Computed values

PBE+U predicts that Cr3ZnMnO8 (P63mc, No. 186) has an average volume per atom of 11.2 Å³ per atom.
PBEsol gives SnSTe (R3m, No. 160) an average volume per atom of 25.3 Å³ per atom.
r²SCAN gives HfZr3AlN3 (P-6m2) a ρ of 7.696 g/cc, an average nearest-neighbour interatomic distance of 2.345 Å, a lattice parameter along the a axis of 3.223 Å, a lattice parameter c of 25.00 Å and an average distance from the Zr site to its first coordination shell of 2.292 Å.
HSE06@PBE gives Ga4In4P5As3 (Cm, No. 8) (ordered Cm structure with 58% unlike-atom pairs) a theoretical energy gap of 0.92 eV.
r²SCAN gives In4Ga3P6As (Cm) (+3.38% shear strain between [010] and [100]) an average nearest-neighbour interatomic distance of 2.432 Å, a minimum first-shell coordination distance d_min of As of 2.450 Å and a longest As bond length in the first coordination shell of 2.633 Å.
PBEsol gives Cs3Bi (caesium bismuthide) (Fm-3m, No. 225) (at 2 GPa) a lattice parameter along the a axis of 8.779 Å, a ρ of 5.965 g/cc and an average nearest-neighbour interatomic distance of 3.802 Å. In experiments on Cs3Bi (phase not stated) at ambient pressure, the density is 5 g/cm³ (X-ray density).
PET-MAD-S 1.6 (machine-learned potential) gives InBP2 (P-4m2, No. 115) a second-order elastic constant C44 of 58.74 GPa, a νH of 0.277, a theoretical Vickers hardness (Hv, empirical model) of 8.339 GPa, a longitudinal acoustic velocity (polycrystalline average) of 6.388 km s⁻¹, a polycrystalline shear wave velocity of 3.550 km s⁻¹ and a Debye temperature from elastic constants of 451.1 K.
PBE predicts that a two-dimensional (2D) nanosheet of WNbS2Se2 (remark: doubtful: it includes the strain energy of another functional's geometry) has an enthalpy of formation of -0.81 eV per atom.
PBEsol gives ZnMg5O6 (Cmmm, No. 65) (ε_biax = +1% in the (001) plane) a lowest ω_opt(Γ) (< 0 if imaginary) of 163.3 cm^-1, a mean high-frequency relative permittivity of 3.526 and a direction-averaged n(0) of 1.878.
r²SCAN gives Ta4WTiC6 (C2/m) (+1.2% biaxial strain in the (100) plane) an average volume per atom of 11.0 Å³ per atom.
WC predicts that rutile stannic oxide (P42/mnm, No. 136) has an average volume per atom of 12.6 Å³ per atom. Experiment gives it a volume of 11.92 Å³/atom (diffraction).
PET-OMAD-S (machine-learned potential) gives cubic Laves phase Al2Ca (ε_biax = +1% in the (001) plane) a strain energy per atom of 1.488 meV atom⁻¹ and a mean in-plane stress σ∥ (positive = tensile) of 1.120 GPa.